First-principles data

At the r2SCAN+U level, Bi2Co2Ga2O9 (Pbam) shows a density of 7.40 g/cm³ and an energy above competing phases of 20 meV/atom.
According to HSE06 with charge correction, and PBE+U band edges corrected to HSE06, the As center in Al22Ga14N36 has a level above the valence edge of 0.9409 eV.
At the r2SCAN+rVV10 level, a (111) slab of Ba2Pd (Fm-3m, #225) shows a work function of 2.43 eV.
At the learned potential, on a structure that it relaxed and DFT didn't level, a (111) slab of orthorhombic Mo2C shows an adsorption energy of N by a learned potential, which relaxed the structure of -1.80 eV.
At the r2SCAN+rVV10 level, MoAlB MAB phase (Cmcm, #63) shows a net moment of 0.00 μB per atom.
According to HSE06, Bi2ZnTiO6 (I4mm, #107) has a calculated band gap of 2.74 eV.
According to effective-mass theory with HSE06 parameters and dopant level, +0.6%-strained GaP with Mg impurities at a density of 1×10¹⁴ cm⁻³ (remark: the next with an even envelope) has a splitting to the next level of 32.6 meV.
According to HSE06, TcO3F (Cmc2_1, #36) has a calculated band gap of 4.46 eV.
According to PBEsol, Sr2MgGe2O7 melilite has a density of 4.29 g/cm³.
At the PBE level, a (010) slab of LaTc4Si2 (Cmmm, #65) shows a surface energy of 1.41 J/m².
At the an estimate of Eu²⁺'s light (r2SCAN+U ΔSCF and a learned potential's force constants) level, K3AlO3 (C2/m, #12) shows an estimated Stokes shift of Eu²⁺ of 0.29 eV and an estimated width of Eu²⁺'s emission band at 300 K of 224 meV.
At the r2SCAN level, ScOs3B4 (Cmcm, #63) shows a volume of 10.7 Å³ per atom. Experimentally, it has a volume of 10.68 Å³/atom (diffraction).
According to r2SCAN, Cu2ZrGeS4 (Pm, #6) has a volume of 18.6 Å³ per atom.
According to PBE, a (221) slab of ScZr3 (Pm-3m, #221) has a surface energy of 1.51 J/m².
At the PBE level, a (010) slab of NiB (Cmcm, #63) (NSP calculation) shows a work function of 5.01 eV.
According to the study of doping limits (r2SCAN+rVV10, against HSE06's band edges), Ba4O3I2 (C222, #21) has a p-type doping limit above the valence-band top of 0.56 eV and a n-type doping limit below the conduction-band bottom of -0.34 eV.
According to r2SCAN, Sr2MnRhSi2 (P-4m2) has an energy of formation of -0.59 eV per atom.
At the r2SCAN level, a (001) slab of KPt2B2H (P4/mmm, #123) shows a surface energy of 0.31 J/m².
According to r2SCAN, Ca4LaO5 (I4/m, #87) has a net moment of 0.00 μB per atom.
According to r2SCAN, wurtzite BAs (P63mc) has a density of 5.21 g/cm³, an energy above competing phases of 30 meV/atom and a cohesive energy of 4.62 eV/atom. In experiments on BAs (zincblende, F-43m), the density is 5.22 g/cm³ (300 K).
At the PBE level, the TiN electrode on 2.4-nm-thick HfO2 and 0.7-nm-thick SiO2 with 3 zirconium atom(s) in the capping plane, 3 oxygen-plane and 4 contact-plane sites unoccupied, and 2 oxygen atom(s) in the second plane shows a threshold voltage of 0.0680 V, a log10 of the gate leakage of -5.47 A/cm², a channel charge of 8.95 10¹²/cm², an effective work function of 4.28 eV and a work of separation of 6.55 J/m².
According to r2SCAN+D4, GaAlS3 (P-3m1, #164) has a calculated band gap of 2.23 eV.
At the r2SCAN level, a (001) slab of LaCuBC (P4/nmm, #129) shows a surface energy of 1.24 J/m².
According to r2SCAN, Ba2Si5N8 (Pmn21) has a calculated band gap of 3.33 eV. Experiment gives Ba2Si5N8 (Pmn21) an optical gap of 3.98 eV (approximate).